Simulation summary

Hf2CuAl [P4/mmm] by PBEsol -> bulk modulus K 126 GPa
B2 MoTa, lattice fixed to that of WMo by r2SCAN -> electron-phonon mass enhancement parameter λ 0.254, electronic mean free path at T = 300 K 18.44 nm
half-Heusler LiCdN [F-43m] by PET-OMat-S (machine-learned potential) -> aggregate compressional wave velocity V_P 4.828 km s⁻¹, transverse sound velocity v_t of the polycrystalline aggregate 1.856 km s⁻¹, Θ_D (elastic) 266.0 K
CrB-type calcium monosilicide [Cmcm, orthorhombic], at p = 6 GPa by PBEsol -> V/N 21.1 A^3/atom; vs lab value: CaSi (Cmcm) at ambient pressure: volume = 24.22 Å³/atom (diffraction)
L12 Pd3Sn [Pm-3m] by rev-vdW-DF2 -> VRH shear modulus G 55.70 GPa, aggregate Young's modulus Y (VRH) 148.6 GPa, elastic modulus C11 204.7 GPa, elastic modulus C12 120.9 GPa, elastic modulus C44 67.35 GPa, ν (Hill average) 0.334
Pb2SnS3 [I4/mmm] by LDA -> V/N 24.8 A^3/atom
AlB2-type vanadium diboride [P6/mmm, hexagonal] by PBEsol -> bulk modulus K 299 GPa; vs lab value: bulk modulus = 286 GPa
germanium carbide [R3̄m, rhombohedral], uniaxially strained by +3% along [11̄00] by HSEsol -> theoretical band gap E_g 1.06 eV